Simulation summary

Within DFT-HSE06, FeZnPb2O6 (No. 146) (lattice fixed to that of FeZnSn2O6) is found to have a largest spin moment on one atom of 4.082 μB.
UMo6S8 (R-3) (+2% biaxial strain in the (10-10) plane) was studied in DFT-PBEsol (remark: doubtful: the result may have an error that comes from the set-up or the analysis), where its largest spin moment on one atom equals 2.045 μB.
Within DFT-HSE06, BaCoO2 (No. 129) (remark: not the ground state) is found to have a largest spin moment on one atom of 2.590 μB.
Rb2MgMnF6 (P4/mmm) (+1.5% biaxial strain in the (001) plane, other dimensions held) was studied in DFT-r2SCAN (remark: not the ground state), where its largest spin moment on one atom equals 4.623 μB, its energy relative to the unstrained cell equals 2.681 meV/atom and its mean in-plane stress, positive in tension equals 2.466 GPa.
Within DFT-HSE06, Rb2MnCl4 (No. 139) is found to have a largest spin moment on one atom of 4.570 μB. Experimentally, it has an ordered moment of 4.4 μB (tetragonal, for Mn, 4.2 K).
Within DFT-PBEsol, U3O8 (No. 162) (shear strain of +5.4% between the [1-100] and [11-20] directions) is found to have a largest spin moment on one atom of 0.744 μB, an energy relative to the unstrained cell of 8.959 meV/atom and a shear stress of 4.031 GPa.
OsS2Br12 (No. 12) (0.5 GPa) was studied in rVV10, where its largest spin moment on one atom equals 1.206 μB.
MnTiCl6 (R-3) was studied in DFT-PBEsol, where its largest spin moment on one atom equals 4.268 μB and its median energy of the optical transitions equals 2.966 eV.
Within DFT-r2SCAN, Rb2CoF6 (No. 225) (lattice fixed to that of Cs2CoF6) is found to have a largest spin moment on one atom of 3.462 μB.
Li2MnSiSe4 (No. 121) was studied in DFT-HSE06, where its largest spin moment on one atom equals 4.510 μB.
CuMoO4-III (+2% biaxial strain parallel to (001)) was studied in DFT-r2SCAN, where its largest spin moment on one atom equals 0.668 μB, its energy relative to the unstrained cell equals 4.829 meV/atom and its mean in-plane stress, positive in tension equals 3.579 GPa.
Within DFT-r2SCAN, BaGd2NiO5 (No. 71) is found to have a largest spin moment on one atom of 6.756 μB.
Pr2Ti2O5S2 (No. 139) was studied in PBEsol+SOC, where its largest spin moment on one atom equals 1.764 μB and its largest orbital moment on one atom, in size equals 1.658 μB.
Within DD-r2SCANH, CoSi4O10 (P4/ncc) is found to have a largest spin moment on one atom of 2.404 μB.
hexagonal perovskite CsVCl3 was studied in DFT-r2SCAN, where its largest spin moment on one atom equals 2.648 μB. In experiments on it, the ordered moment is 1.97 μB (CsNiCl3 type, for V).
SrMnIn3 (No. 221) (+1% axial strain in the [001] direction) was studied in DFT (LDA), where its largest spin moment on one atom equals 1.994 μB, its energy relative to the unstrained cell equals 1.274 meV/atom and its uniaxial stress, positive in tension equals 1.594 GPa.
BaKNiF6 (No. 149) was studied in DFT-HSE06, where its largest spin moment on one atom equals 1.115 μB.
Within DFT-r2SCAN, RbCrSe2 (No. 166) (up-up-down-down spin configuration) is found to have a largest spin moment on one atom of 2.884 μB and an energy relative to the parallel start of 53.13 meV per Cr atom.
Within DFT-PBEsol, Mn2As2O7 (No. 12) (AFM, alternating (100) planes) is found to have a largest spin moment on one atom of 4.320 μB and an energy relative to the ferromagnetic start of -28.85 meV per Mn atom.
MnCl2 (No. 125) was studied in DFT-PBEsol (remark: doubtful: differences from other cells or methods may come from unequal k-meshes, smearings or other settings), where its largest spin moment on one atom equals 4.526 μB.
Within DFT-PBEsol, Li2PbMnCl6 (No. 2) (ferromagnetic alignment) is found to have a largest spin moment on one atom of 4.279 μB.
C10H10FeN4O10 (No. 2) (3 GPa) was studied in B3LYP, where its largest spin moment on one atom equals 3.564 μB.
Within DFT-PBEsol, UNCl (No. 129) (+3% axial strain in the [001] direction) is found to have a largest spin moment on one atom of 1.543 μB, an energy relative to the unstrained cell of 1.178 meV/atom and a uniaxial stress, positive in tension of 0.765 GPa.
Within DFT-HSE06, Ca3CoO (No. 221) (120° spin spiral) is found to have a largest spin moment on one atom of 2.055 μB.
Within PBEsol+U, CuFeBr2I2 (No. 1) (+2% biaxial strain parallel to (001)) is found to have a largest spin moment on one atom of 3.974 μB.
LuMn4Cu3O12 (No. 204) was studied in DFT-HSE06 (remark: doubtful), where its largest spin moment on one atom equals 3.241 μB.
Within TASK, NaHoS2 (No. 166) (remark: not the ground state) is found to have a largest spin moment on one atom of 3.795 μB.
Within MS-B86bl, LaFeO3 (Pnma) is found to have a largest spin moment on one atom of 0.926 μB. When it is measured, the ordered moment is 4 μB (for Fe, 290 K, neutron powder diffraction).
Within mTASK, HfZrMoTiO8 (P222) (+0.8% uniaxial strain along [010]) is found to have a largest spin moment on one atom of 1.774 μB.
Cs2FeBrF6 (No. 139) (+1.2% axial strain in the [110] direction) was studied in rMS-RPBEl, where its largest spin moment on one atom equals 2.761 μB.
Ba2TbSbO6 (Fm-3m) was studied in DFT-r2SCAN, where its largest spin moment on one atom equals 5.803 μB.
BaFePtO6 (P-31c) (spins alternating (0001) planes) was studied in DFT-PBEsol, where its largest spin moment on one atom equals 1.892 μB.